Computed values

When Tl5Ir2Ba [Immm] (at 1.5 GPa) is calculated with vdW-DF2, the DOS near E_F (about ±0.2 eV) is 0.478 states/eV per atom. When Sn2Co3Cr2 [R3m] is calculated with PET-OMat-S (machine-learned potential), the bulk modulus B_0 is 122 GPa. When AlPtLaO6 [P312] ((10-10) plane strained biaxially by -3%) is calculated with MACE-MPA-0 (machine-learned potential), the strain energy is 13.42 meV per atom and the average in-plane normal stress (+ tensile, − compressive) is -5.401 GPa. When Ga4CuNi5 [P4/mmm] ((001) plane strained biaxially by -0.8%) is calculated with PET-OMAD-S (machine-learned potential), the cell volume per atom is 12 Å³/atom. When SiI3 [R-3] is calculated with HSE06+D3, the unit-cell parameter a is 7.398 Å, the c is 23.15 Å, the crystal density is 3.712 g/cc and the mean NN distance is 2.413 Å. Experimentally, SiI3 (R-3) has a = 7.144, c = 22.213 Å (single crystal, 173 K, single-crystal X-ray diffraction). When ordered Ca0.5Ba0.5InCl3 [R3] is calculated with HSE06 hybrid DFT, the computed minimum direct band gap is 4.662 eV. We ran HSE06 hybrid DFT on Ge2Sn4Se5Te [P3m1] (+4.5% shear, axes [1-100] and [11-20]) and found that its computed band gap E_g is 0.2 eV. When RhLa2CaO6 [R-3] is calculated with MACE-MPA-0 (machine-learned potential), the polycrystalline shear modulus in the Voigt-Reuss-Hill approximation is 37.90 GPa, the Hill-averaged Young's modulus is 101.5 GPa, the c11 is 184.4 GPa, the c12 is 88.20 GPa, the c13 is 65.26 GPa and the c33 is 148.3 GPa. We ran rSCAN on TlSc2Se [R3m] (remark: doubtful: it includes the strain energy of another functional's geometry) and found that its ΔH_f is -1.0 eV atom⁻¹. When CoSeCl [C2/m] is calculated with r2SCAN+rVV10 (remark: doubtful), the harmonic mean of the directional hole effective masses is 2.604 m0. When CaSO4 [I4_1/a] (same cell size and shape as CaSeO4) is calculated with PBEsol+D3(BJ), the average electron effective mass is 0.49 m0. We ran r2SCAN+rVV10 on CdNi2Br6 [P-31m] and found that its ΔH_f is -1.0 eV atom⁻¹. When CrTi2NbN4 [Cm] (spins 120° spiral) is calculated with BLYP, the net magnetic moment μ is 0.0 μ_B/atom. We ran PET-MAD-S 1.6 (machine-learned potential) on In2Au4SbBi [F222] (remark: doubtful: it relaxed to a cell whose proportions differ from the given one's by over 8%) and found that its cell volume per atom is 24 Å³/atom. When Al2Ba2O5 [Immm] is calculated with evGW0@r2SCAN, the computed band gap E_g is 4.8 eV. We ran PBEsol+DMFT on AuPdLa2O6 [R-3] and found that its maximum PM-phase persistent d-shell moment is 0.086 μ_B, its maximum short-time (τ = 0) d-shell moment is 1.129 μ_B and its QP mass enhancement is 1.031.